DFT results

According to r2SCAN+SOC, the (110) surface of Ta5Cu [C2/m] (12.8 Å film) (remark: doubtful: it includes the strain energy of another functional's geometry) has a surface energy per unit area of 2.9 J/m².

At the DFT (PBEsol) level, LuCuZnAs2 (11-20) [P3m1, trigonal] (t_film = 4.0 Å) shows an electron affinity of 3.5 eV.

According to HSE12s, Sb substituting for S (next to 5 Pb and 1 Sr) in SrPb3S4 [Cmmm] (1 in 16) has a calculated widest DOS gap near the Fermi level EF of 0.988 eV and a calculated E_LUMO − E_HOMO of 0.000 eV.

At the DFT (PBEsol) level, the (001) surface of SrZn [Pnma] (12.4 Å film) (remark: doubtful) shows an electronic density of states near the Fermi level (within about 0.2 eV) of 0.914 states/eV per atom.

At the r2SCAN meta-GGA level, an ultrathin sheet of CaMnCl6 [C2, monoclinic] (number of layers: 2) shows an electron effective mass m* of 5.33 m0.

According to DFT (PBEsol), Mg6Pt2Ag (10-11) [P-3m1, trigonal] (t_film = 10.8 Å) has a surface energy per unit area of 0.9 J/m².

At the r2SCAN meta-GGA level, scandium-site titanium (site 1 of 3) in YSc3Cu4 [P4/mmm, tetragonal] (site fraction 1/12) shows a substitution energy E_sub of 0.6 eV.

According to DFT (PBEsol), Mg2PdAl (0001) [P63/mmc, hexagonal] (t_film = 12.9 Å) has a work function Φ of 3.1 eV.

At the OFR2 level, Zr5NbAu2 [P-4m2] shows a cell volume per atom of 20 Å³/atom.

At the rev-vdW-DF2 level, molybdenum-site calcium in cubic BaMoO3 (site fraction 1/8) (remark: doubtful) shows a substitution energy E_sub of -2.4 eV.

According to DFT (PBEsol), the (001) surface of Ba2PbF6 [Immm] (6.4 Å film) has a surface energy per unit area of 0.5 J/m².

According to r2SCAN meta-GGA, RbCoBiCl6 [P312, trigonal] has a formation energy of -1.4 eV/atom.

At the MS1 level, Ti5Sn3 [P63/mcm] shows an electronic density of states near the Fermi level (within about 0.4 eV) of 0.803 states/eV per atom.

At the DFT (PBEsol) level, FeNi5 [Cmmm] shows a lowest optical phonon frequency at Γ (imaginary shown as negative) of 192.4 cm⁻¹.

At the HSE06 hybrid DFT level, WIr2Al (110) [P4/mmm, tetragonal] (t_film = 4.0 Å) shows a calculated band gap of 0.0 eV.

According to MACE-MPA-0 (machine-learned potential), SrCa2Zn2Si2 [R-3m, rhombohedral] has a formation energy of -0.4 eV/atom.

According to rev-vdW-DF2, Zr4PtCu (100) [I422, tetragonal] (t_film = 13.3 Å) has a work function Φ of 3.5 eV.

According to PET-OMat-S (machine-learned potential), Ti5Co6Ni [Immm] has a cell volume per atom of 13 Å³/atom.

According to DFT (PBEsol), the (100) surface of Pd8SbTe2 [C2/m] (14.2 Å film) has an electronic density of states near the Fermi level (within about 0.2 eV) of 0.433 states/eV per atom.

At the SevenNet-l3i5 (machine-learned potential) level, aluminum-site silicon in copper(II) aluminate (CuAl2O4) [I41/amd, tetragonal] (site fraction 1/8) shows a substitution energy E_sub of 0.1 eV.

At the DFT-LDA level, neutral antisite tellurium on the titanium sublattice in titanium(IV) telluride (TiTe2) [R-3m, rhombohedral] (Ti-rich limit, 36-atom supercell) (remark: doubtful: it includes the strain energy of another functional's geometry) shows a formation energy E_f of 4.1 eV.

At the HISS+SOC level, a (110) surface slab of YPdNiIn (~9 Å thick, outermost In replaced by Pb) shows a calculated band gap of 0.0 eV.

At the r2SCAN meta-GGA level, CuZn2GaSe4 [R3m, rhombohedral] shows a length of lattice vector a of 4.014 Å and a c-axis lattice parameter of 39.02 Å.

At the r2SCAN+SOC level, BaBiS2F (101) [P4/nmm, tetragonal] (t_film = 11.8 Å) shows an electron affinity of 3.9 eV.

According to HSE06 hybrid DFT, neutral antisite ruthenium on the iridium sublattice in Hf3Ru2Ir [P4/mmm, tetragonal] (relative to the pure elements, supercell of 24 atoms) (remark: doubtful: it includes the strain energy of another functional's geometry) has a formation energy E_f of -0.1 eV.

At the HSE06 hybrid DFT level, phosphorus-site arsenic in filled skutterudite ThRu4P12 (site fraction 1/24) shows a calculated widest DOS gap near the Fermi level EF of 0.352 eV and a calculated E_LUMO − E_HOMO of 0.352 eV.

According to HSE06 hybrid DFT, the (11-20) surface of Co2PdNi [P-6m2] (5.1 Å film) (remark: doubtful: it includes the strain energy of another functional's geometry) has a surface energy per unit area of 1.1 J/m².

According to r2SCAN+rVV10, Ca4Rh4In15Sn [Amm2, orthorhombic] has an electronic density of states near the Fermi level (within about 0.4 eV) of 0.214 states/eV per atom.

At the HSEsol level, the (100) surface plane of lithium zirconium oxide (Li2ZrO3) [Cmmm, orthorhombic] (t_film = 6.3 Å) shows a calculated band gap of 3.3 eV. In experiments on bulk Li2ZrO3 (C2/c), the smallest direct gap is 5.5 eV (powder, UV-vis diffuse reflectance).

According to DFT (PBEsol), Ta3VW2 [P4/mmm, tetragonal] has a cell volume per atom of 16 Å³/atom.

According to r2SCAN+SOC, BaSrF2 (11-20) [R-3m, rhombohedral] (t_film = 4.4 Å) has a work function Φ of 2.1 eV.

According to optB88-vdW, RhNiP (10-10) [P-62m, hexagonal] (t_film = 20.4 Å) has a calculated band gap of 0.0 eV.